Within HSE06@PBE, ordered Ge₀.₃Si₀.₇ (space group Cm) (+2.4% uniaxial strain along [100]) is found to have a calculated min. direct gap of 1.150 eV.
hafnium dioxide (space group Pa3̄) was studied in GLLB-SC, where its calculated band gap equals 6.9 eV. When HfO2 (amorphous) is measured, the band gap is 5.7 eV (electron energy loss spectroscopy).
Within MACE-MPA-0 (machine-learned potential), BaReO₃ (space group P6₃mc) (remark: doubtful: it relaxed to a cell whose proportions differ from the given one's by over 8%) is found to have an enthalpy of formation of -2.1 eV per atom.
Within DFT (PBEsol), 2H-aluminium nitride (remark: without LO-TO splitting) is found to have an ω_max(Γ) of 718 1/cm. Measurements on AlN (F-43m) find a highest zone-centre phonon of 646 cm⁻¹ (film, infrared spectroscopic ellipsometry).
Within DFT (PBE), VPd2Te4Se2 (space group P3m1) is found to have a calculated band gap of 0.0 eV.
Within SevenNet-0 (machine-learned potential), Na3Cl2Br (space group I4/mmm) (+2% biaxial strain in the (110) plane) is found to have an average volume per atom of 25 Å3/atom.
cubic LaAlO3 (space group Pm-3m) (+1% biaxial strain in the (001) plane) was studied in HSE06@PBE, where its calculated band gap equals 5.0 eV. Experiment gives unstrained LaAlO3 (amorphous) a band gap of 5.6 eV.
Within DFT (PBE), G-phase Sc₆Ni₇Al₁₆ is found to have a net magnetic moment μ of 0.0 μ_B/atom.
Within HSE03, rock-salt gallium(III) nitride is found to have a calculated band gap of 1.6 eV. Measurements on GaN (hexagonal, P63mc) find a band gap of 3.5 eV (0 K).
Mo4S6SeTe (space group Pm) (at 2 GPa) was studied in PBE+D3(BJ), where its longest Mo–X distance (X = first-shell neighbor) equals 2.691 Å and its volume change equals -3.330 %.
HfZrN2 (space group P-6m2) (+0.75% biaxial strain in the (10-10) plane) was studied in PET-OMat-S (machine-learned potential), where its strain energy equals 1.953 meV/atom and its half-trace of the in-plane stress tensor (compression negative) equals 3.589 GPa.
ordered Mg₀.₂Zn₀.₈O (space group R3m) (-1.5% biaxial strain in the (0001) plane) was studied in DFT (PBE), where its strain energy equals 4.828 meV/atom and its half-trace of the in-plane stress tensor (compression negative) equals -3.621 GPa.
CrZnSe₂ (space group P3m1) was studied in DFT (PBEsol), where its enthalpy of formation equals -0.3 eV per atom.
mercury(I) bromide (space group P6₃mc) was studied in r²SCAN+D3(BJ) (remark: doubtful), where its N(E) within ~0.2 eV of EF equals 0.457 states/eV per atom and its mean magnitude of the group velocity on the Fermi surface equals 3.524 10⁵ m/s.
Within rev-vdW-DF2, Zr3SSe5 (space group P3m1) is found to have a calculated density of 5.238 g/cm³, a ⟨dNN⟩ of 2.667 Å, a lattice constant a of 3.747 Å, a c-axis length of 18.27 Å and a mean Zr-site bond distance (CN = 6) of 2.675 Å.
Within PET-MAD-S 1.6 (machine-learned potential), GaB₃N₃P (space group Pmm2) (remark: doubtful: it includes the strain energy of another functional's geometry) is found to have an enthalpy of formation of -0.4 eV per atom.
Within DFT (r2SCAN), ordered Hf₀.₂₅Ti₀.₇₅Se₂ (space group P4̄3m) is found to have a me* of 0.26 m₀.
Ga2TeSe (space group R3m) (-1% biaxial strain in the (0001) plane) was studied in PBE+D3(BJ), where its average volume per atom equals 27 Å3/atom.
silicon monophosphide (space group C2/m) was studied in LAK, where its calculated min. direct gap equals 1.532 eV. As measured, SiP (Cmc21) has a band gap of 1.71 eV.
Ba₂ZrSnO₆ (space group P4/mmm) was studied in DFT (PBE), where its bulk modulus K equals 143 GPa.
cubic BaFeO₃ (space group Pm3̄m) (spins ferromagnetic) was studied in DFT-LDA, where its average volume per atom equals 11 Å3/atom. When BaFeO3 (R3m) is measured, the volume is 13.08 Å³/atom (293 K, diffraction).
LiAgH2 (space group R-3m) was studied in PBE+D3, where its average volume per atom equals 10 Å3/atom.
Within hybrid DFT (HSE06), ordered Cd₀.₅Zn₀.₅As₂ (space group F222) is found to have a calculated min. direct gap of 1.454 eV.
L10 NiPt was studied in revPBE (remark: doubtful: it includes the strain energy of another functional's geometry), where its energy per atom referenced to the CuPt-type structure equals -35.74 meV/atom.
Within DFT (PBE), Ti3TaNb4Ru8 (space group P4mm) (at 4 GPa) is found to have a N(E) within ~0.4 eV of EF of 0.776 states/eV per atom.
Within PET-OMat-S (machine-learned potential), an isolated sheet of tin(II) sulfide (remark: without LO-TO splitting) is found to have an ω_max(Γ) of 293 1/cm.
Within DFT (PBEsol), an isolated sheet of ordered PbS₀.₅Se₀.₅ (+2% uniaxial strain in its plane, at right angles to a shortest lattice vector) (remark: doubtful) is found to have an electron affinity (EA) of 3.2 eV.
Within DFT (PBEsol), Fe₂IrPtNi₄ (space group Pmm2) is found to have a calculated density of 12.89 g/cm³, a ⟨dNN⟩ of 2.492 Å, a lattice constant a of 3.590 Å, a b-axis length of 3.672 Å, a c-axis length of 7.172 Å and a mean Ir-site bond distance (CN = 12) of 2.583 Å.
ordered Ta₀.₅Nb₀.₅SbO₅ (space group Pm) (-1.5% biaxial strain in the (100) plane) was studied in DFT (PBEsol), where its me* equals 0.53 m₀.
Within GW (G0W0@PBE), zinc-blende Si₀.₅Sn₀.₅ (+2% uniaxial strain along [111]) is found to have a calculated min. direct gap of 0.729 eV.
OsCo (space group Pm3̄m) was studied in DFT (PBEsol), where its N(E) within ~0.2 eV of EF equals 1.668 states/eV per atom, its mean magnitude of the group velocity on the Fermi surface equals 3.017 10⁵ m/s, its degree of spin polarisation around EF equals -63.43 % and its maximum local spin moment equals 1.196 Bohr magnetons.
Within DFT (PBE), Li7BiO6 (space group R3) is found to have an average volume per atom of 10 Å3/atom.